Calculated properties

Calculations on Ta4CP2N in P-3m1 with PET-OMat-S (machine-learned potential) yield a shear modulus (Hill average) of 102.7 GPa, a Young's modulus (Hill average) of 266.2 GPa, an elastic constant C11 of 320.8 GPa, an elastic constant C12 of 114.4 GPa, an elastic constant C13 of 201.2 GPa and an elastic constant C33 of 310.4 GPa. With PBEsol, we obtain for TaCr2Mn in F-43m (remark: without LO-TO splitting) a highest zone-center phonon frequency of 282 cm⁻¹. When Al3Ga2N5 (alloy, P63mc) is measured, the band gap is 5.0 eV (film, 10 K, band-edge photoluminescence peak). With HSE06, we obtain for rhombohedral Al<sub>3</sub>Ga<sub>2</sub>N<sub>5</sub> in R3m, no. 160 (at a pressure of 2 GPa) a computed band gap of 4.3 eV. With HSE06, we obtain for tetragonal RhMn<sub>2</sub>Ge in P4/mmm, no. 123 a computed band gap of 0.0 eV.